{"compound": "PtZnGe2", "space_group": "P-3m1", "method": "PET-OMAD-S (machine-learned potential)", "modulus of rigidity (Hill average) [GPa]": 12.89, "E_VRH [GPa]": 36.81, "elastic stiffness c11 [GPa]": 89.23, "elastic stiffness c12 [GPa]": 80.90, "elastic stiffness c13 [GPa]": 62.20, "elastic stiffness c33 [GPa]": 210.8}
{"compound": "CdZnSe2", "space_group": "P3m1", "system": "at the lattice parameters of CdZnS2", "experiment": "unstrained CdZnSe2 (alloy, F-43m): band gap = 2.1 eV (experimental value quoted from Adachi's 2009 compilation)", "method": "PBEsol+D3(BJ)", "calculated bandgap energy [eV]": 0.99}
{"compound": "ReNi4", "space_group": "I4/m", "method": "PBEsol", "lowest zone-center optical phonon frequency (negative if imaginary) [cm^-1]": 180.5}
{"compound": "TiWGe", "space_group": "P-62m", "system": "under biaxial strain of +1% in the (11-20) plane, other dimensions fixed", "method": "revPBE", "average DOS within approximately ±0.2 eV of the Fermi level [states/eV per atom]": 0.862}
{"compound": "Sn3C5Si4", "space_group": "P3m1", "method": "PBEsol", "average DOS within approximately ±0.4 eV of the Fermi level [states/eV per atom]": 0.286}
{"compound": "tetragonal PbTiO3", "space_group": "P4mm", "method": "HSE03", "calculated bandgap energy [eV]": 2.86}
{"compound": "NiWO4", "space_group": "P2/c", "system": "antiferromagnetic order between adjacent (100) planes", "experiment": "NiWO4 (wolframite, P2/c): band gap = 2.97 eV", "method": "vdW-DF", "calculated bandgap energy [eV]": 1.15}
{"compound": "PbFCl", "space_group": "F-43m", "system": "at the lattice parameters of BaFCl", "method": "LDA", "remark": "without LO-TO splitting", "highest optical phonon frequency at Γ [cm^-1]": 159}
{"compound": "Sn4BNS2", "space_group": "P-3m1", "method": "PBEsol", "ρ [g cm⁻³]": 6.441, "mean distance to the closest neighbouring atom [angstrom]": 2.529, "lattice constant a [angstrom]": 3.636, "c [angstrom]": 12.70}
{"compound": "GdAuSn", "space_group": "F-43m", "system": "on the lattice of ScAuSn", "method": "PBEsol", "magnetization M [μB/atom]": 2.33}
{"compound": "wurtzite CdSe", "system": "-3% uniaxial deformation along [0001]", "experiment": "unstrained CdSe (α, P63mc): band gap = 1.74 eV (298 K)", "method": "HSE06@PBE", "calculated bandgap energy [eV]": 1.46}
{"compound": "Pb2CuO2Cl2", "space_group": "I4/mmm", "method": "rev-vdW-DF2", "E_f [eV atom⁻¹]": -1.14}
{"compound": "Sr2CdTeO6", "space_group": "C2/m", "experiment": "Sr2CdTeO6 (P21/c): band gap = 3.8 eV (powder, diffuse reflectance)", "method": "r2SCAN", "calculated direct band gap [eV]": 2.433}
{"compound": "WMoS3Se", "space_group": "P3m1", "system": "(0001)-plane biaxial strain: -0.8%", "method": "GFN1-xTB (tight binding)", "remark": "doubtful: it relaxed to a cell whose proportions differ from the given one's by over 8%", "calculated direct band gap [eV]": 0.301}
{"compound": "MnFeNi6", "space_group": "Fm-3m", "system": "(001)-plane biaxial strain: -0.75%", "method": "PBEsol", "ρ [g cm⁻³]": 9.022, "mean distance to the closest neighbouring atom [angstrom]": 2.457, "shortest Mn–X distance (X in the first shell) [angstrom]": 2.457, "first-shell Mn bond distance (max.) [angstrom]": 2.476, "lattice strain Δd/d0 of the (001) planes [%]": 0.828}
{"compound": "2H-InAs", "system": "(11-20)-plane biaxial strain: +0.5%", "experiment": "InAs (P63mc): highest zone-centre phonon = 217.2 cm⁻¹ (nanostructure, 78 K, Raman scattering)", "method": "LDA", "remark": "without LO-TO splitting", "highest optical phonon frequency at Γ [cm^-1]": 219}